Calculated properties

r2SCAN+rVV10 run on Cs₂HgZn₂SnTe₆ (C2/c) finished: magnetic moment = 0.00 μ_B/atom
r2SCAN+rVV10 run on CaHfN₂ (R3̄m) finished: magnetic moment = 0.00 μ_B/atom
r2SCAN+rVV10 run on Sr₂CdBi₂ (Cmc2₁) finished: magnetic moment = 0.00 μ_B/atom
HSE06+D3 run on BaMg₂Bi₂ (Pnma) finished: magnetic moment = 0.00 μ_B/atom
r2SCAN+rVV10 run on ZnP₈Te (P2₁/m) finished: magnetic moment = 0.00 μ_B/atom
r2SCAN+U run on BaYMn2O5 (P4/nmm) finished: magnetic moment = 0.00 μ_B/atom; vs expt.: saturation moment per atom = 0.1056 μB (powder, magnetization)
DFT (r2SCAN) run on NaNbO₃ (R3m) finished: magnetic moment = 0.00 μ_B/atom
r2SCAN+rVV10 run on (SF₃)(BF₄) (P6₃mc) finished: magnetic moment = 0.00 μ_B/atom
r2SCAN+rVV10 run on Cs₂NiSe₁₆ (P42₁2) finished: magnetic moment = 0.00 μ_B/atom
hybrid DFT (HSE06) run on SrScO(BO3) (Pnma) finished: magnetic moment = 0.00 μ_B/atom
DFT (r2SCAN) run on WGe₂ (P6₂22) finished: magnetic moment = 0.00 μ_B/atom
DFT (r2SCAN) run on Fe5Co2Ni (I4/mmm) finished: magnetic moment = 2.36 μ_B/atom
DFT (r2SCAN) run on NiMn₅N₅ (P4/nmm) (remark: the magnetic order is undecided) finished: magnetic moment = 0.00 μ_B/atom
r2SCAN+U+rVV10 run on NaTi₂BrCl₈ (P2₁) finished: magnetic moment = 0.00 μ_B/atom
hybrid DFT (HSE06) run on Be₂AlPN₄ (I4̄2m) finished: magnetic moment = 0.00 μ_B/atom
DFT (r2SCAN) run on NaCoAs (P4/nmm) (remark: the magnetic order is undecided) finished: magnetic moment = 0.00 μ_B/atom
r2SCAN+U run on BiFeO₃ (Cm) finished: magnetic moment = 0.00 μ_B/atom; vs expt.: BiFeO3 (perovskite): saturation moment per atom = 0.01 μB (in a saturating field, 5 K, weak ferromagnetism of canted antiferromagnet, epitaxial film, SQUID magnetometry)
DFT (r2SCAN) run on Be₂SiC₂ (P6₃mc) finished: magnetic moment = 0.00 μ_B/atom
r2SCAN+rVV10 run on MgBeTe2 (I-42d) finished: magnetic moment = 0.00 μ_B/atom
DFT (r2SCAN) run on Ra₂ZrSi₂O₈ (P4bm) finished: magnetic moment = 0.00 μ_B/atom
DFT (r2SCAN) run on Mo₃SBr₃ (R3̄) finished: magnetic moment = 0.00 μ_B/atom
hybrid DFT (HSE06) run on Ag₃B₅O₉ (P2₁2₁2₁) finished: magnetic moment = 0.00 μ_B/atom
hybrid DFT (HSE06) run on ordered W₀.₅Mo₀.₅O₂ (P2₁) finished: magnetic moment = 0.00 μ_B/atom
r2SCAN0 run on K4Hf2(O2)F10 (C2/m) finished: magnetic moment = 0.00 μ_B/atom